Calculated properties

PtAg (Pmmn, orthorhombic), Pb at the Ag position, 1 in 16
functional: OFR2
remark: doubtful: it includes the strain energy of another functional's geometry
energy of substitution: 0.32 eV

YZnGa3, slab model of the (100) surface, about 8 Å thick, with Al for the outermost Ga
functional: r2SCAN
remark: doubtful
average DOS within approximately ±0.2 eV of the Fermi level: 0.296 states/eV per atom

PtAuAg10 (Cm, monoclinic)
functional: PET-OMAD-S (machine-learned potential)
S-wave velocity of the polycrystalline material: 1.859 km/s
Debye temperature ΘD from the average sound velocity: 244.6 K

Co2AlSi2 (P-3m1, trigonal), In at the Co position, 1 in 12
functional: r2SCAN+rVV10
energy of substitution: 3.90 eV

Fe2CoPt9 (P4/mmm, tetragonal), neutral Co vacancy, 48-atom cell, from the pure elements
functional: BEEF-vdW
remark: not the ground state; doubtful: it includes the strain energy of another functional's geometry
defect formation enthalpy ΔHf: 0.53 eV

NbW4Mo (P3m1, trigonal), neutral W vacancy (next to 3 Mo, 2 Nb and 3 W), 36-atom cell, from the pure elements
functional: r2SCAN
remark: doubtful
defect formation enthalpy ΔHf: 3.55 eV

Sr3PtSn3 (P-1, triclinic), Ca at the Sr position (15-fold site), 1 in 12
functional: r2SCAN
average DOS within approximately ±0.4 eV of the Fermi level: 0.389 states/eV per atom

FrLiPo(100) slab (P4/nmm, tetragonal), 15.4 Å film
functional: r2SCAN
ionization potential (IP): 3.78 eV

Sc6Ru5Sn (C2/m, monoclinic), W at the Sc position (9-fold site), 1 in 12
functional: r2SCAN
a-axis length: 8.023 Å
b-axis length: 13.61 Å
lattice constant c: 4.534 Å
average distance from the dopant site to its 9 nearest neighbors: 2.742 Å
relative variation of the volume per atom: -0.773 %

RuRhAl2 (Fm-3m, cubic)
functional: HSE06
calculated energy band gap: 0.00 eV

PdAg5 (Cmmm), (100) surface, 8.1 Å film
functional: r2SCAN
average DOS within approximately ±0.2 eV of the Fermi level: 0.256 states/eV per atom

Cd5HgSe6 (R3, rhombohedral), Bi at the Se position (site 3 of 4), 1 in 12
functional: HSE06
remark: doubtful: a hybrid seldom loses a moment, so this one has probably kept a false state from its start
calculated widest gap in the density of states around EF: 0.357 eV
calculated HOMO-LUMO energy gap ΔEHL: 0.000 eV
cell spin magnetic moment: 0.000 μB
largest single-site spin moment (m_max): 0.000 μB

YNiGa (Pnma, orthorhombic), neutral Ga vacancy, 24-atom cell, from the pure elements
functional: LDA
remark: doubtful: it includes the strain energy of another functional's geometry
defect formation enthalpy ΔHf: 2.67 eV

Sn4S4Se3Te (Pm, monoclinic), neutral Li in an interstitial position, 24-atom cell, from the pure elements
functional: rVV10
defect formation enthalpy ΔHf: -1.94 eV

Sc4BiAsSe2 (P2/m), neutral As vacancy, 32-atom cell
functional: r2SCAN
average outward displacement of the defect's nearest neighbors: 0.177 Å
largest atomic shift in the host crystal: 0.215 Å

monoclinic As2Te3, Be at the As position (6-fold site), 1 in 12
functional: rVV10
remark: doubtful
energy of substitution: 0.49 eV

V2Rh3(010) slab (Immm, orthorhombic), 5.4 Å film
functional: PBEsol
remark: doubtful: the cells may differ in a second way, such as a distortion that only some of them made, so their differences needn't come from the stated change
net magnetization: 0.50 μ_B/atom

ScAuSnS2Se (Cmcm), (010) surface, 14.0 Å film
functional: r2SCAN+SOC
remark: doubtful: it includes the strain energy of another functional's geometry
surface energy σ: 0.26 J/m2

tetragonal zircon BiVO4 (I4_1/amd, tetragonal), H at the O position, 1 in 24
functional: PBEsol
cell spin magnetic moment: 1 μB
largest single-site spin moment (m_max): 0.593 μB

Cd3Zn2Te5 (I-4m2)
functional: HISS
calculated energy band gap: 2.01 eV
measured: Zn0.40Cd0.60Te (alloy, F-43m): band gap = 1.84 eV (film, 4.5 K, exciton photoluminescence plus binding energy)

C15 TiCo2 (Fd-3m, cubic), Nb at the Co position, 1 in 16
functional: r2SCAN
average DOS within approximately ±0.4 eV of the Fermi level: 1.298 states/eV per atom

Bi3ScO6 (R-3, rhombohedral)
functional: PBEsol
ΔEf: -1.84 eV per atom

Ag5Al3 (C2/m, monoclinic)
functional: PBEsol
average DOS within approximately ±0.2 eV of the Fermi level: 0.248 states/eV per atom

TaMo(110) slab (I4/mmm, tetragonal), 11.2 Å film
functional: r2SCAN+SOC
average DOS within approximately ±0.2 eV of the Fermi level: 0.967 states/eV per atom